Task: estimate the MACE-MPA-0 (machine-learned potential) result for WGeSi [No. 65].
Answer: formation energy per atom -0.12 eV atom⁻¹

Task: estimate the PW91 result for RbC8 [No. 191] (remark: doubtful: it includes the strain energy of another functional's geometry).
Answer: formation energy per atom -0.04 eV atom⁻¹
In the lab, RbC8 (Fddd) shows a formation enthalpy of -48.5 kJ/mol, or -0.0559 eV/atom (from graphite and excess metal).

Task: estimate the WC result for ordered PbHf0.25Zr0.75S3 [No. 6] (remark: doubtful: it includes the strain energy of another functional's geometry).
Answer: formation energy per atom -1.17 eV atom⁻¹

Task: estimate the DFT (r2SCAN) result for Ti2CN [R-3m].
Answer: formation energy per atom -1.54 eV atom⁻¹

Q: What does DFT (r2SCAN) give for ordered Si0.25Ge0.75O2 [No. 5]?
A: The formation energy per atom is -2.06 eV atom⁻¹.

Q: What does DFT-LDA give for InGaO3 [No. 148] (remark: doubtful: it includes the strain energy of another functional's geometry)?
A: The formation energy per atom is -1.95 eV atom⁻¹.

Q: What does MACE-MPA-0+D3(BJ) (machine-learned potential) give for YNbO4 [No. 13]?
A: The formation energy per atom is -3.31 eV atom⁻¹.

Task: estimate the DFT-LDA result for Ni3Sn4 [No. 12] (remark: doubtful: it includes the strain energy of another functional's geometry).
Answer: formation energy per atom -0.29 eV atom⁻¹
Experimentally, Ni3Sn4 (C2/m) has a formation enthalpy of -168 kJ/mol, or -0.249 eV per atom.